First-principles data

GeCSi10 [No. 8]
functional: DFT-PBE
V/N: 18.9 Å³ per atom

ideal β-cristobalite GeO2 [No. 227]
functional: PBEsol+U
V/N: 20.8 Å³ per atom
lab value: GeO2 (P42/mnm): volume = 9.26 Å³/atom (diffraction)

Cd2HgSeTe2 [No. 156]
functional: SevenNet-0 (machine-learned potential)
V/N: 34.5 Å³ per atom

Sc2InGaO6 [No. 146]
functional: DFT-PBE
calculated energy gap: 3.36 eV

Mg2HfZrO6 [No. 123]
functional: DFT-PBEsol
formation energy from the elements: -2.66 eV/atom

rock-salt SnP [No. 225]
functional: AM05
K_0: 79 GPa

Ga2AlPAs2 [No. 8], +2% biaxial (001) strain at constant perpendicular cell length
functional: DFT-PBE
m_e*: 0.07 mₑ

TlAu3NI [No. 156]
functional: DFT-PBEsol
V/N: 26.4 Å³ per atom

HfTa3O8 [No. 47], uniaxial ε_[010] = -4.5%, ε_⊥ = 0
functional: DFT-PBEsol
average nearest-neighbor distance ⟨d_NN⟩: 1.983 angstrom
shortest O nearest-neighbour distance: 1.936 angstrom
first-shell O bond distance (max.): 2.086 angstrom

Zn3InAlO6 [No. 160], (0001) plane strained biaxially by +1%
functional: DFT-PBE
elastic strain energy: 1.809 meV per atom
average in-plane stress (tensile positive): 2.378 GPa

VPtS2Se2 [P2/m]
functional: PBE+D3(BJ)
calculated energy gap: 0.00 eV

Ba2ZrTiO6 [P4mm]
functional: DFT-PBEsol
energy per atom referenced to the Fm-3m structure: 1.94 meV per atom

TaMoCN [No. 156]
functional: SevenNet-0 (machine-learned potential)
formation energy from the elements: -0.42 eV/atom

tiemannite (HgSe)
functional: DFT-PBEsol
arithmetic mean of the Voigt and Reuss shear moduli: 14.42 GPa
modulus of elasticity (Hill average): 39.56 GPa
elastic stiffness constant C11: 61.19 GPa
elastic stiffness constant C12: 46.27 GPa
elastic stiffness constant C44: 22.38 GPa
Poisson's ratio ν_H in the Hill approximation: 0.371
lab value: shear modulus = 14.8 GPa (isotropic average of measured elastic constants), C11 = 69 GPa (0 K, 10 MHz ultrasonic pulse-echo), C12 = 46.4 GPa (ultrasonic), C44 = 22 GPa (single crystal, 298 K), Poisson's ratio = 0.361 (isotropic average of measured elastic constants)

AgCd2AlTe4 [Amm2]
functional: DFT-r2SCAN
formation energy from the elements: -0.47 eV/atom

MoW3S6Se2 [No. 8], +0.8% [001] uniaxial strain
functional: PBE+D3(BJ)
first-shell S bond distance (max.): 2.421 angstrom
mean ε_trans: -0.135 %

VOF [No. 62]
functional: DFT-PBEsol
remark: doubtful: it includes the strain energy of another functional's geometry
formation energy from the elements: -2.41 eV/atom

Y4Sc2InGaN8 [Cm], -1.2% biaxial strain in the (001) plane
functional: CHGNet 0.3.0 (machine-learned potential)
elastic strain energy: 2.763 meV per atom
average in-plane stress (tensile positive): -2.838 GPa

CdMnZnS3 [No. 44]
functional: PET-OMat-S+D3(BJ) (machine-learned potential)
V/N: 21.8 Å³ per atom

HfNb5Ti4Si6 [No. 38]
functional: DFT-PBE
formation energy from the elements: -0.71 eV/atom

HfZrTi2O8 [No. 8], -2% [010] uniaxial strain
functional: DFT-HSE06
calculated energy gap: 5.09 eV

TaNbO4 [Cmmm], at 3 GPa
functional: r2SCAN+rVV10
density of states within about 0.2 eV of the Fermi energy: 0.427 states/eV per atom

La2CoSiO6 [No. 123]
functional: vdW-DF
density of states within about 0.2 eV of the Fermi energy: 0.215 states/eV per atom
spin polarisation near the Fermi level: -73.35 %

YScInN3 [No. 156]
functional: DFT-PBEsol
m_e*: 0.47 mₑ

defect chalcopyrite CdAl2S4 [No. 82]
functional: PET-MAD-S 1.6+D3(BJ) (machine-learned potential)
V/N: 22.2 Å³ per atom
lab value: volume = 22.82 Å³/atom (diffraction)

MgCdSe2 [R3m]
functional: DFT-PBE
V/N: 28.3 Å³ per atom

MgBeO2 [No. 156], +0.5% [1-100] uniaxial strain
functional: DFT-PBEsol
elastic strain energy: 0.077 meV per atom
uniaxial stress (+ tensile, − compressive): 0.676 GPa

Cu3Mg3P4 [No. 215]
functional: PET-OMAD-S (machine-learned potential)
lowest Γ-point phonon frequency excluding acoustic modes (imaginary reported as negative): -35.89 1/cm

NiSi2 [No. 225], +1.5% [001] uniaxial strain
functional: DFT (LDA)
remark: without LO-TO splitting
highest phonon wavenumber at q = 0 (without LO–TO splitting): 342 1/cm

B20 NiSi [P213], -1.5% uniaxial strain along [110]
functional: AM05
density of states within about 0.2 eV of the Fermi energy: 0.321 states/eV per atom
elastic strain energy: 1.413 meV per atom
uniaxial stress (+ tensile, − compressive): -2.562 GPa

NbWO5 [No. 107]
functional: MACE-MPA-0 (machine-learned potential)
V/N: 19.2 Å³ per atom

CoCrS2Br2, atomically thin sheet, biaxial strain ε_∥ = +1.6%
functional: DFT-PBEsol
remark: doubtful
density of states within about 0.2 eV of the Fermi energy: 0.241 states/eV per atom
spin polarisation near the Fermi level: 26.62 %